Calculated properties

| compound | symmetry | method | remark | result | observed |
|---|---|---|---|---|---|
| Na3AlH6 | P21/c | DFT-PBE | - | volume 11.5 Å³ per atom | volume = 10.59 Å³/atom (diffraction) |
| EuCaS₂ | R-3m, no. 166 | r2SCAN+rVV10 | the magnetic order is undecided | largest atomic moment 6.78 μB; magnetisation 0.85 T; size of the spin polarisation at Fermi level 94 %; lead of parallel spins over the best other order 4 meV per magnetic atom | - |